[r2SCAN] MnCo₂Al₄ in I4/mmm: bulk modulus = 129 GPa
[r2SCAN] zinc-blende aluminium arsenide: bulk modulus = 76 GPa [experiment: bulk modulus = 77 GPa (zincblende)]
[r2SCAN+rVV10] SrSi6N8 in Imm2: bulk modulus = 165 GPa
[r2SCAN+rVV10] NaLiZnTe₂ in P2/m: bulk modulus = 29 GPa
[r2SCAN] Li2Sr3Sc2O5S2 in I4/mmm: bulk modulus = 81 GPa
[r2SCAN+U] Mg₂VF₆ in P4₂/mnm: bulk modulus = 105 GPa
[r2SCAN+rVV10] CsAuTe in Pmma: bulk modulus = 17 GPa
[r2SCAN] rubidium hexafluorohafnate(IV) in P3̄m1: bulk modulus = 28 GPa
[r2SCAN+U] MgTiVO₄ in Imma: bulk modulus = 180 GPa
[r2SCAN+U] TlFeO₃ in Pnma: bulk modulus = 182 GPa
[r2SCAN] NaC6H3O4N2·2H2O in P-1: bulk modulus = 20 GPa
[r2SCAN] MgNi3Si2 in P63/mmc: bulk modulus = 136 GPa
[r2SCAN] zinc hexafluorostannate in Fm3̄m: bulk modulus = 92 GPa
[r2SCAN] SrYRh₄ in F4̄3m: bulk modulus = 142 GPa
[r2SCAN] CsNaCdS₂ in I4̄m2: bulk modulus = 24 GPa
[r2SCAN] Fe₆CoSi in R3m: bulk modulus = 180 GPa
[r2SCAN] MgNi2-type ZrFe₂: bulk modulus = 134 GPa [experiment: ZrFe2 (Fd-3m): bulk modulus = 129 GPa (polycrystal, sound velocities)]
[r2SCAN] MgZnSi2P4 in I-4: bulk modulus = 86 GPa
[r2SCAN] CaAl₂Ge₂O₈ in P3̄: bulk modulus = 100 GPa
[PBEsol] Sr₆Ni in Cmcm: bulk modulus = 15 GPa
[r2SCAN] Nb₄FeP in P4/mcc: bulk modulus = 193 GPa
[r2SCAN] Mg3MoN4 in I-42m: bulk modulus = 132 GPa
[r2SCAN] Y₂Fe₂Cl in P6₃/mmc: bulk modulus = 65 GPa
[r2SCAN+U] Li₃V₅O₁₀ in P1̄: bulk modulus = 97 GPa
[r2SCAN] Pr₂Fe₂Si₂C in C2/m: bulk modulus = 88 GPa
[r2SCAN] Nb₅V in C2/m: bulk modulus = 161 GPa
[r2SCAN] LaCo₂GeN in Cmcm: bulk modulus = 128 GPa
[r2SCAN] zinc-blende BePo in F-43m: bulk modulus = 51 GPa
[r2SCAN] MgGa₂SnN₄ in I4̄: bulk modulus = 164 GPa
[r2SCAN+rVV10] rhombohedral GeSe in R3m: bulk modulus = 39 GPa [experiment: GeSe (Pnma): bulk modulus = 37.9 GPa]
[r2SCAN] K3BrCl2 in P-3m1: bulk modulus = 18 GPa
[r2SCAN] Sc₂GeSe in I4₁/amd: bulk modulus = 82 GPa